antifluorite Mg₂Ge, at the lattice parameters of Mg₂Si by optB88-vdW → bulk modulus 54 GPa [experiment: unstrained Mg2Ge (Fm-3m): bulk modulus 54.6 GPa (single crystal, from measured single-crystal elastic constants)]
tetragonal HfTaMo₂ [P4/mmm] by PET-OMAD-S (machine-learned potential) → bulk modulus 171 GPa
Rh by vdW-DF-C09 → bulk modulus 293 GPa [experiment: bulk modulus 270.4 GPa (298 K, isothermal)]
monoclinic GeSi₁₁ [Cm] by GFN1-xTB (tight binding) → bulk modulus 83 GPa
cubic CoCu [Fd3̄m] by PET-OMat-S (machine-learned potential) → bulk modulus 169 GPa
Sr [Fm-3m] by PET-OMAD-S (machine-learned potential) → bulk modulus 12 GPa [experiment: bulk modulus 12.08 GPa (298 K, isothermal)]
monoclinic IrSTe [Cm] by PET-OMat-S (machine-learned potential) → bulk modulus 94 GPa
Mg2Pb [Fm-3m] by DFT (r2SCAN) → bulk modulus 41 GPa [experiment: bulk modulus 38.6 GPa (Voigt average from measured stiffnesses)]
ZrAg [P4/mmm] by DFT (PBEsol) → bulk modulus 115 GPa
trigonal Hf₂MoN₃ [P3̄m1] by SevenNet-0 (machine-learned potential) → bulk modulus 270 GPa
wurtzite GaSb [P6₃mc] by DFT (PBE) → bulk modulus 46 GPa [experiment: GaSb (zincblende, F-43m): bulk modulus 56 GPa]
ZrVSi4 [P2] by MACE-MPA-0 (machine-learned potential) → bulk modulus 164 GPa
defect chalcopyrite CdGa₂S₄ by MACE-MPA-0 (machine-learned potential) → bulk modulus 40 GPa
trigonal CoNiSn₂ [P3̄m1] by MACE-MPA-0 (machine-learned potential) → bulk modulus 113 GPa
orthorhombic In₃P₂As [Imm2] by DFT (PBEsol) → bulk modulus 63 GPa
tetragonal In₂AsSb [P4̄m2] by PBEsol+D3(BJ)+SOC → bulk modulus 53 GPa
Rb6Cl5Br [Cmmm] by PET-OMAD-S (machine-learned potential) → bulk modulus 19 GPa
tetragonal HfZrN₂ [P4/mmm] by SevenNet-0 (machine-learned potential) → bulk modulus 270 GPa
tetragonal SnAl₇ [P4/mmm] by DFT (PBE) → bulk modulus 63 GPa
monoclinic Mn₃ZnSSe₃ [Pm] by PET-OMat-S (machine-learned potential) → bulk modulus 52 GPa
BaK2S2 [P-3m1] by DFT (LDA) → bulk modulus 35 GPa
trigonal LaYAl₂O₆ [P3̄m1] by DFT (PBE) → bulk modulus 156 GPa
monoclinic ScGaSi₂O₇ [C2] by SevenNet-l3i5 (machine-learned potential) → bulk modulus 157 GPa
cubic Se [Pm3̄m] by DFT (PBEsol) → bulk modulus 83 GPa [experiment: Se (phase not stated): bulk modulus 9.1 GPa (measurement temperature between 1 and 300 K)]